According to PET-OMAD-S (machine-learned potential), ordered Mg0.5Cd0.5SnP2 (I-4) has an average volume per atom of 24.9 Å3/atom. According to PET-MAD-S 1.6+D3(BJ) (machine-learned potential), Rb3CsTeHI (Imm2) has a transverse wave speed cT in a polycrystalline solid of 1.386 km/s and a θD from the mean sound velocity of 132.9 K. At the DFT (PBEsol) level, ordered Ba0.5Ca0.5Ga2O4 (Imm2) (at p = 20 GPa) shows an average volume per atom of 11.8 Å3/atom. In experiments on Ba0.5Ca0.5Ga2O4 (Imm2) at ambient pressure, the volume is 14.01 Å³/atom (293 K, diffraction). According to DFT (PBEsol), Ta2YLaO8 (P2) (under biaxial strain of +2.4% in the (001) plane) has a static dielectric constant ε0 of 22.6. According to MS-PBEl, PtPd (C2/m) has a calculated band gap of 0.00 eV. At the DFT (PBEsol) level, AgNiCaSi2 (I-4m2) (in the CaNiCuSi2 lattice) (remark: without LO-TO splitting) shows a highest phonon wavenumber at q = 0 (without LO–TO splitting) of 490 cm⁻¹. At the MACE-MPA-0 (machine-learned potential) level, Sn3Ge5 (Cm) shows an average volume per atom of 27.6 Å3/atom. At the BLYP level, HfTi5Mo2Ga4 (C2/m) shows a density of electronic states g(E) within roughly 0.4 eV on either side of the Fermi level of 0.638 states/eV per atom. According to MACE-MPA-0+D3(BJ) (machine-learned potential), ε-InSe (P-6m2) (+1.5% uniaxial strain along [11-20]) has a minimum optical phonon frequency ω_min at the Γ point (imaginary modes negative) of 16.50 cm⁻¹. At the DFT (r2SCAN) level, IrLiTe2 (P-3m1) shows a calculated band gap of 0.34 eV. At the DFT (PBEsol) level, NaLaOS (P4/nmm) shows a calculated band gap of 3.16 eV. At the r²SCAN+D4 level, ordered In0.5Al0.25Ga0.25Se (P1) shows a calculated band gap of 1.24 eV. At the hybrid DFT (HSE06) level, AlGaHf (P4/nmm) (remark: doubtful: it includes the strain energy of another functional's geometry) shows a ΔHf of -0.43 eV/atom. According to DFT (PBEsol), Al2In4PAs5 (P3m1) (remark: without LO-TO splitting) has a highest phonon wavenumber at q = 0 (without LO–TO splitting) of 369 cm⁻¹. At the HSE03 level, Ti5Mg (P-6m2) (at p = 5 GPa) shows a density of electronic states g(E) within roughly 0.2 eV on either side of the Fermi level of 0.595 states/eV per atom. At the WC level, Au2CuPt6La3 (C2/m) (remark: doubtful: it includes the strain energy of another functional's geometry) shows a ΔHf of -0.67 eV/atom.